DFT results

Crystal  Space group  System  Method  Result  experiment
PtTa4C4Sn  P3m1  at 3 GPa  LAK  density of states within about 0.2 eV of the Fermi energy 0.550 states/eV per atom  -
Ti3VSi4  Pm  pressure: 20 GPa  PBEsol  density of states within about 0.2 eV of the Fermi energy 0.475 states/eV per atom  -
PtPdTe4  C2/m  -  optB88-vdW  density of states within about 0.2 eV of the Fermi energy 0.451 states/eV per atom  -
Fe2AsBr  P-6m2  -  rev-vdW-DF2  density of states within about 0.2 eV of the Fermi energy 0.920 states/eV per atom; ⟨vF⟩ 2.025 10⁵ m/s; spin polarisation in the vicinity of the Fermi level -53.21 %; maximum spin magnetic moment on a single atom 1.850 μB  -
MgLa2BiO6  R-3  pressure: 4 GPa  r2SCAN  density of states within about 0.2 eV of the Fermi energy 0.430 states/eV per atom  -
double perovskite Ba2FeMoO6  Fm-3m  pressure: 3 GPa  PBE  density of states within about 0.2 eV of the Fermi energy 0.207 states/eV per atom; spin polarisation in the vicinity of the Fermi level -100 %; maximum spin magnetic moment on a single atom 3.708 μB  Ba2FeMoO6 (Fm-3m): ordered moment 4.1 μB (for Fe, give or take 0.1, at 10 K, by neutron diffraction, on a powder)
TiSe2  -  nanosheet, under an in-plane biaxial strain of -1.5%  vdW-DF-cx  density of states within about 0.2 eV of the Fermi energy 0.292 states/eV per atom; strain energy 3.881 meV atom⁻¹; mean normal membrane stress (tension positive) -1.162 N/m  -
ZrNbN2  P4/mmm  (001)-plane biaxial strain: -4.5%  r2SCAN  density of states within about 0.2 eV of the Fermi energy 0.340 states/eV per atom; ⟨vF⟩ 9.774 10⁵ m/s  -